DFT results

formula & symmetry & method & remark & result & experiment \\
\hline
orthorhombic BaSrLaBiO$_{6}$ & No. 16 & DFT (r2SCAN) & - & computed E$_{g}$ (direct) 2.71 eV; computed band gap in the presence of spin-orbit coupling 2.64 eV & - \\
monoclinic AuTeBr & No. 14 & r2SCAN+rVV10 & - & computed E$_{g}$ (direct) 1.18 eV; computed band gap in the presence of spin-orbit coupling 1.08 eV & - \\
Ba3Mn2O5F2 & I4/mmm & hybrid DFT (HSE06) & - & computed E$_{g}$ (direct) 1.66 eV & - \\
trigonal Pm$_{6}$ZnSi$_{2}$S$_{14}$ & No. 143 & hybrid DFT (HSE06) & 4f levels left out & computed E$_{g}$ (direct) 2.89 eV & - \\
monoclinic copper germanate & No. 14 & hybrid DFT (HSE06) & - & computed E$_{g}$ (direct) 3.37 eV & CuGeO3 (dehydrated dioptase type, R-3): band gap 3.47 eV (powder, 300 K, UV-VIS reflectance) \\
rhombohedral Li$_{2}$TiV$_{3}$O$_{8}$ (lithium titanium vanadium oxide) & No. 166 & hybrid DFT (HSE06) & - & computed E$_{g}$ (direct) 0.65 eV & - \\
triclinic SrSb$_{2}$F$_{12}$ & No. 2 & hybrid DFT (HSE06) & - & computed E$_{g}$ (direct) 7.24 eV; computed band gap in the presence of spin-orbit coupling 7.24 eV; computed direct gap E$_{g}$,dir with spin-orbit coupling included 7.24 eV & - \\
cubic Ba$_{3}$SnS$_{4}$ (barium tin sulfide) & No. 221 & hybrid DFT (HSE06) & - & computed E$_{g}$ (direct) 1.40 eV; computed band gap in the presence of spin-orbit coupling 1.07 eV; computed direct gap E$_{g}$,dir with spin-orbit coupling included 1.07 eV & - \\
Ba3P3O10Cl & Pca21 & DFT (r2SCAN) & - & computed E$_{g}$ (direct) 6.02 eV & - \\
orthorhombic Li$_{2}$MgBr$_{4}$ (lithium magnesium bromide) & No. 65 & hybrid DFT (HSE06) & - & computed E$_{g}$ (direct) 5.80 eV; computed band gap in the presence of spin-orbit coupling 5.62 eV; computed direct gap E$_{g}$,dir with spin-orbit coupling included 5.62 eV & - \\
rhombohedral Cs$_{2}$RbRh$_{3}$F$_{12}$ (cesium rubidium rhodium fluoride) & No. 166 & hybrid DFT (HSE06) & - & computed E$_{g}$ (direct) 3.24 eV; computed band gap in the presence of spin-orbit coupling 3.08 eV; computed direct gap E$_{g}$,dir with spin-orbit coupling included 3.08 eV & - \\
FeGaF6 & R-3 & hybrid DFT (HSE06) & - & computed E$_{g}$ (direct) 5.28 eV & - \\